r2SCAN gives cubic Cd6ZrO8 [Fm-3m, No. 225] (remark: doubtful) a ⟨ε∞⟩ of 4.964 and a mean long-wavelength refractive index of 2.228.
PBEsol gives orthorhombic MgPd2O3 [Immm, No. 71] a V/N of 10.6 Å3/atom.
AM05 predicts that tetragonal TiNbMoZn [P4mm, No. 99] has a calculated energy band gap of 0.00 eV.
r2SCAN gives rhombohedral MgPb2ZnTe4 [R3m, No. 160] (lattice fixed to that of MgHg2ZnTe4) (remark: without LO-TO splitting) a highest Γ-point phonon frequency of 307 cm-1.
PBEsol predicts that tetragonal FeCo2In4 [I4/mmm, No. 139] (remark: doubtful) has a magnetic moment of 0.02 μ_B/atom.
PBEsol predicts that triclinic SnGe7Si4 [P1, No. 1] (+0.8% equibiaxial strain in (001)) has a strain-induced change in total energy of 1.534 meV per atom and an average in-plane stress (tensile positive) of 1.337 GPa.
HISS predicts that tetragonal Ag2CdVTe4 [I-42m, No. 121] (uniaxial [001] strain of -1.5%) (remark: doubtful: it relaxed to a cell whose proportions differ from the given one's by over 8%) has a calculated energy band gap of 0.00 eV.
PET-MAD-S 1.6 (machine-learned potential) predicts that CsSn2F5 [I4/mmm] has a lowest zone-centre optic mode frequency (negative when imaginary) of -149.0 cm-1.
WC predicts that tetragonal Li2MgGeSe4 [I-4, No. 82] has a harmonic mean of the directional hole effective masses of 0.507 mₑ.
LDA gives CoAsS [Pmn21] a DOS within ~0.2 eV of EF of 0.107 states/eV per atom.
PET-OMat-S (machine-learned potential) predicts that rhombohedral SrAg4Sb2 [R-3m, No. 166] (uniaxial [11-20] strain of +1%) has a V/N of 24.0 Å3/atom. Measurements on unstrained SrAg4Sb2 (R-3m) find a volume of 23.19 Å³/atom (295 K, diffraction).
HSE06 gives Ga8N5P3 [P3m1] a calculated energy band gap of 0.00 eV.
TM gives TiO2-B (uniaxial [010] strain of +1%) a calculated energy band gap of 2.79 eV. When TiO2 (TiO2 (B), C2/m) is measured, the band gap is 3.0 eV (n-type).
SevenNet-0 (machine-learned potential) gives rhombohedral SrBi2ZrO6 [R3, No. 146] (at 8 GPa) a V/N of 14.9 Å3/atom.
PBEsol gives rhombohedral MgCd3Zn3S7 [R3m, No. 160] (lattice fixed to that of MgCd3Zn3Se7) a calculated min. direct gap of 1.067 eV.
HSE06 gives monoclinic Li2PbGeTeS2Se [Cm, No. 8] a calculated energy band gap of 2.19 eV.
SevenNet-0 (machine-learned potential) predicts that MnNiO2 [Cmmm] (at 8 GPa) has a V/N of 10.0 Å3/atom.
MS2 predicts that hexagonal ZrSSe [P63mc, No. 186] (remark: doubtful: it includes the strain energy of another functional's geometry) has a heat of formation of -1.58 eV atom⁻¹.
LDA gives trigonal Pt3Se4Te2 [P3m1, No. 156] (uniaxial strain ∥ [11-20]: +1.6%, transverse dimensions constant) a DOS within ~0.2 eV of EF of 0.344 states/eV per atom.
PBEsol gives La2Cu2GeAl [P-6m2] (on the lattice of La2Cu2GeSn) a ρ × λ parallel to the c axis of 20.16 10⁻¹⁶ Ω m².
PET-OMat-S (machine-learned potential) gives monoclinic BaAu2AgZn2 [C2/m, No. 12] a V/N of 22.8 Å3/atom.
PBEsol gives tetragonal AgCuAl2S4 [I-42m, No. 121] an elastic constant C33 of 104.8 GPa, an elastic constant C44 of 35.10 GPa, a Poisson's ratio νH in the Hill approximation of 0.354, a polycrystalline P-wave velocity of 5.616 km/s, a S-wave velocity of the polycrystalline material of 2.667 km/s and a θD from the mean sound velocity of 333.1 K.
HSE06 gives rhombohedral BaB2HfO6 [R-3, No. 148] (remark: without LO-TO splitting) a highest Γ-point phonon frequency of 1279 cm-1.
HSE06 gives SiC [C2/m] a minimum distance from Si to its nearest neighbors of 1.903 Å and a longest Si bond length in the first coordination shell of 1.917 Å.
EAM (force field) predicts that orthorhombic TaW5 [Cmmm, No. 65] (at 3 GPa) (remark: without LO-TO splitting) has a highest Γ-point phonon frequency of 230 cm-1.
N12 predicts that monoclinic RbGeH3 [P21/m, No. 11] has a S-wave velocity of the polycrystalline material of 1.577 km/s and a θD from the mean sound velocity of 194.4 K.
r2SCAN+D3(BJ) gives monoclinic As2Se3 [C2/m, No. 12] (uniaxial [100] strain of -1.5%) (remark: without LO-TO splitting) a highest Γ-point phonon frequency of 251 cm-1.
mBEEF predicts that VMo3 [Immm] has a DOS within ~0.2 eV of EF of 0.492 states/eV per atom and an average electron speed at the Fermi level of 6.840 10⁵ m/s.
r2SCAN gives SrFI [P4/nmm] (on the lattice of BaFI) (remark: doubtful: two programs disagree under PBEsol) a ⟨dNN⟩ of 2.894 Å.
HSE06 predicts that monoclinic HfTiO4 [P2/c, No. 13] (lattice fixed to that of HfZrO4) has a calculated energy band gap of 4.15 eV. In the lab, HfTiO4 (orthorhombic, Pbcn) shows an optical gap of 3.42 eV (film, annealed, indirect allowed transition, XPS Hf:Ti 0.38:0.62, optical absorption).
LDA gives Mg2CdZnSe4 [P-4m2] a calculated min. direct gap of 1.367 eV.
LDA predicts that tetragonal NbNiSi [P4/nmm, No. 129] has a DOS within ~0.4 eV of EF of 0.675 states/eV per atom.